Task: estimate the PET-OMat-S (machine-learned potential) result for GeO6SnZn2 (R3) (+2.4% (0001) biaxial strain).
Answer: volume per atom 11.5 Å³ per atom

Task: estimate the PBE result for ZnCo2Te4 (Fd-3m).
Answer: volume per atom 23.5 Å³ per atom

Q: What does LDA give for YRh3C (Pm-3m) (+3% uniaxial strain along [111])?
A: The volume per atom is 14.0 Å³ per atom.

Experimentally, unstrained Al (Fm-3m) has a volume of 16.60 Å³/atom (diffraction).
Q: What does PBEsol give for hcp Al (P6_3/mmc) (+0.5% (0001) biaxial strain)?
A: The volume per atom is 16.5 Å³ per atom.

Q: What does PBEsol give for barium lead niobium oxide (BaPbNb2O6) (P4mm)?
A: The volume per atom is 13.4 Å³ per atom.

Q: What does rVV10 give for hafnium platinum sulfide (HfPtS4) (C2/m)?
A: The volume per atom is 21.3 Å³ per atom.

Q: What does SevenNet-l3i5 (machine-learned potential) give for potassium molybdenum sulfide (KMoS2) (P-1) (uniaxial strain ∥ [100]: -1%)?
A: The volume per atom is 19.8 Å³ per atom.

Task: estimate the GFN1-xTB (tight binding) result for C6HfSi5 (P3m1).
Answer: volume per atom 12.1 Å³ per atom

Q: What does SevenNet-0+D3(BJ) (machine-learned potential) give for ScCu3Al2O6 (C2/m)?
A: The volume per atom is 10.8 Å³ per atom.

Task: estimate the PET-OMAD-S (machine-learned potential) result for InScN2 (Pna21) (-2.4% uniaxial strain along [100]).
Answer: volume per atom 14.7 Å³ per atom

In experiments on unstrained Te (P3121), the volume is 33.94 Å³/atom (diffraction).
Q: What does r2SCAN+D3(BJ) give for trigonal Te (uniaxial strain ∥ [11-20]: +0.75%)?
A: The volume per atom is 34.3 Å³ per atom.

Experimentally, ThGa (Pnma) has a volume of 25.58 Å³/atom (diffraction).
Q: What does PET-OMat-S (machine-learned potential) give for intermetallic ThGa (Cmcm)?
A: The volume per atom is 25.9 Å³ per atom.

Q: What does GFN1-xTB (tight binding) give for indium aluminum phosphide (In2AlP3) (P3m1) (uniaxial strain ∥ [0001]: -0.8%)?
A: The volume per atom is 24.5 Å³ per atom.

Measurements on O2Ti (Pbca) find a volume of 10.72 Å³/atom (diffraction).
Q: What does rigid-ion Morse (force field) give for brookite (O2Ti)?
A: The volume per atom is 10.8 Å³ per atom.

As measured, MgCl2 (P-3m1) has a volume of 22.68 Å³/atom (diffraction).
Q: What does PBEsol give for magnesium chloride (MgCl2) (P4_2/mnm)?
A: The volume per atom is 21.5 Å³ per atom.

Q: What does PW91 give for barium bismuth niobium oxide (Ba2BiNbO6) (P4/mmm) (pressure: 8 GPa)?
A: The volume per atom is 15.4 Å³ per atom.

As measured, Ni6BSi2 (P-62m) has a volume of 10.38 Å³/atom (diffraction).
Task: estimate the SevenNet-l3i5 (machine-learned potential) result for Ni6BSi2 (P-62m).
Answer: volume per atom 10.3 Å³ per atom

Task: estimate the PBE result for intermetallic ZnZr2NiIn (Cmmm) (pressure: 5 GPa).
Answer: volume per atom 17.7 Å³ per atom

Q: What does SevenNet-0 (machine-learned potential) give for W2Mo3 (C2/m) (-1.5% uniaxial strain along [100])?
A: The volume per atom is 16.1 Å³ per atom.

Task: estimate the GFN1-xTB (tight binding) result for Ga3AlPAs3 (R3m) (+1% biaxial strain in the (0001) plane).
Answer: volume per atom 23.3 Å³ per atom

Task: estimate the r2SCAN+rVV10 result for S2Se2TaW (P3m1).
Answer: volume per atom 20.1 Å³ per atom

Q: What does RPBE give for ordered In0.75Al0.25N (Pmm2)?
A: The volume per atom is 15.0 Å³ per atom.

Task: estimate the PBE+D3(BJ) result for SSeW (P-6m2) (-2.4% (0001) biaxial strain).
Answer: volume per atom 17.9 Å³ per atom

Task: estimate the PBE result for BaBiHfNaO6 (I-4m2).
Answer: volume per atom 14.6 Å³ per atom

When AlAs (F-43m) is measured, the volume is 22.67 Å³/atom (diffraction).
Q: What does PBEsol give for cubic AlAs (remark: doubtful)?
A: The volume per atom is 22.8 Å³ per atom.

Q: What does PBE give for intermetallic Ti2Co3Al3 (P-4m2)?
A: The volume per atom is 13.3 Å³ per atom.

Q: What does PET-OMat-S (machine-learned potential) give for ordered Sc0.5Al0.5N (Pmmn)?
A: The volume per atom is 10.1 Å³ per atom.

Q: What does PBE give for intermetallic ScHf2V (Pmm2)?
A: The volume per atom is 20.7 Å³ per atom.

Task: estimate the PET-OMAD-S (machine-learned potential) result for intermetallic La2Hg (P6_3/mmc) (remark: doubtful: it relaxed to a cell whose proportions differ from the given one's by over 8%).
Answer: volume per atom 29.8 Å³ per atom

Task: estimate the PET-MAD-S 1.6 (machine-learned potential) result for intermetallic Ru4Pt2NiAl7 (P4mm).
Answer: volume per atom 13.3 Å³ per atom

Experimentally, SiC (P3m1) has a volume of 10.35 Å³/atom (diffraction).
Task: estimate the MEAM (force field) result for 14H-SiC (P3m1).
Answer: volume per atom 10.4 Å³ per atom

Task: estimate the r2SCAN result for Al5InN5Sb (P3m1).
Answer: volume per atom 13.9 Å³ per atom